PET-OMat-S (machine-learned potential) gives a neutral La interstitial in LaFeSi (space group P4/nmm) (24-atom cell, from the pure elements) a formation energy of 2.78 eV.

PBE0@PBE gives the (110) surface plane of rock salt sodium hydride (film thickness 5.1 Å) an electron affinity of 1.07 eV.

HSE06 predicts that a freestanding sheet of boron nitride (space group No. 187) (3-layer) has a computed smallest direct gap of 5.923 eV. Experiment gives BN (hexagonal (layered), P63/mmc) a smallest direct gap of 6.42 eV (film, 300 K, photocurrent excitation spectroscopy).

PBEsol predicts that EuMg2Bi2 (space group No. 164) has a density of states within about 0.2 eV of the Fermi level of 0.853 states/eV per atom, a spin polarisation near the Fermi level of 98.27 % and a largest spin moment on one atom of 6.635 μB.

PBE predicts that ordered Ga1.5Al0.5S3 (space group No. 8) has a lattice constant a of 15.59 Å, a lattice constant b of 3.672 Å and a lattice constant c of 7.093 Å.

PBE predicts that a thin film exposing the (110) face of silicon disulfide (≈10-Å-thick layer) has an ionization potential of 6.75 eV.

PBE gives BaPSe3 (space group No. 14) a computed band gap of 2.11 eV.

PBE predicts that the (100) surface plane of tetragonal diiron arsenide (space group No. 129) (film thickness 5.5 Å) has a density of states within about 0.2 eV of the Fermi level of 0.753 states/eV per atom, a spin polarisation near the Fermi level of -14.43 % and a largest spin moment on one atom of 2.539 μB.